Crystal; Symmetry; System; Method; Remark; Result; experimental value
4H-silicon carbide; P63mc; (0001) in-plane biaxial strain of -3.6%; DFT (LDA); -; volume 9.5 Å³ per atom; unstrained SiC (R3m): volume 10.33 Å³/atom (diffraction)
Ge3Sn; P3m1; -; GFN1-xTB (tight binding); -; lowest optical phonon at the zone centre (negative if imaginary) 27.93 cm⁻¹; -
NaFeTi2O6; P4mm; -; PBE+U; -; volume 13.3 Å³ per atom; -
RuCoSi4; R-3m; -; PET-OMat-S (machine-learned potential); -; bulk modulus 159 GPa; -
Ni2CuAl; P3m1; -; DFT-PBEsol; doubtful: it includes the strain energy of another functional's geometry; formation energy -0.35 eV per atom; Ni2CuAl (alloy, Pm-3m): formation enthalpy -155.6 kJ/mol (high-temperature direct reaction calorimetry)
MnCoSn4; I422; -; DFT-PBE; doubtful; magnetic moment 0.00 μB per atom; -
CdZnTe2; P-4m2; [001] axis strained by +1.6%, remaining dimensions unchanged; PBEsol+D3(BJ); -; electron effective mass 0.08 electron masses; -
TiW2NbO8; Pmmm; on the lattice of TiV2NbO8; DFT-PBE; -; magnetic moment 0.00 μB per atom; -
Ba2ScGaO4F2; I4/mmm; (110) in-plane biaxial strain of +0.5%; MACE-MPA-0 (machine-learned potential); -; "energy relative to the unstrained cell 0.344 meV/atom; mean in-plane stress, positive in tension 0.767 GPa"; -
brucite-type MnH2O2; -; -; DFT (LDA); not the ground state; "elastic constant C33 91.22 GPa; elastic constant C44 28.28 GPa; largest spin moment on one atom 4.809 μB; Poisson's ratio (Hill average) 0.285"; ordered moment 4.95 μB (powder, for Mn, low-temperature magnetic structure determination)
PbSiGe2; R3m; biaxially strained by -3% in the (11-20) plane, cell otherwise fixed; DFT-PBE; -; "mean distance to the nearest neighbour 2.465 Å; shortest distance from Si to its first shell of neighbours 2.373 Å; longest distance from Si to its first shell of neighbours 2.505 Å"; -
GaAlSb2; P3m1; -; DFT (LDA); -; "elastic constant C33 121.4 GPa; elastic constant C44 25.86 GPa; Poisson's ratio (Hill average) 0.257; Vickers hardness (empirical estimate) 4.914 GPa; longitudinal speed of sound in a polycrystal 4.448 km/s; transverse speed of sound in a polycrystal 2.543 km/s"; Al0.5Ga0.5Sb (alloy, F-43m): Knoop hardness 335 kgf/mm² (polycrystal)
Mo4Te3; R-3m; -; PBE+D3(BJ); without LO-TO splitting; highest zone-center phonon 305 cm⁻¹; -
Au3Bi2PS6; P-3m1; -; DFT-PBE; -; "density 8.346 g/cm³; mean distance to the nearest neighbour 2.704 Å; lattice constant a 3.905 Å; lattice constant c 18.56 Å; mean distance from the Au site to its 6 nearest neighbours 2.703 Å"; -
tungsten(VI) oxide; Pm-3m; (110) in-plane biaxial strain of -1%; CHGNet 0.3.0 (machine-learned potential); -; "energy relative to the unstrained cell 2.804 meV/atom; mean in-plane stress, positive in tension -3.203 GPa"; -
Na2SnMoO6; R-3; -; PET-OMat-S+D3(BJ) (machine-learned potential); without LO-TO splitting; highest zone-center phonon 843 cm⁻¹; -
CrFe3O6; R3; -; PBE+U; -; formation energy -1.87 eV per atom; -
In3GaAs4; R3m; -; MACE-MPA-0 (machine-learned potential); -; lowest optical phonon at the zone centre (negative if imaginary) 36.13 cm⁻¹; -
B2 CoGa; Pm-3m; +1.6% axial strain in the [111] direction; PET-MAD-S 1.6 (machine-learned potential); without LO-TO splitting; highest zone-center phonon 248 cm⁻¹; -
CaCdIn10; P6/mmm; -; DFT (LDA); -; volume 27.1 Å³ per atom; -
In2ScAlO6; I4/m; pressure: 4 GPa; DFT (r2SCAN); -; "lattice constant a 5.398 Å; lattice constant c 7.406 Å; density 6.119 g/cm³; mean distance to the nearest neighbour 1.941 Å; mean distance from the In site to its 4 nearest neighbours 2.245 Å"; -
GaAlNSb; P3m1; -; PET-OMAD-S (machine-learned potential); -; formation energy -0.14 eV per atom; -
V2WMoS8; P-6m2; (0001) in-plane biaxial strain of +1.5%; rev-vdW-DF2; -; volume 17.9 Å³ per atom; -
NaMoSO; R3m; -; PET-OMAD-S (machine-learned potential); -; lowest optical phonon at the zone centre (negative if imaginary) 165.4 cm⁻¹; -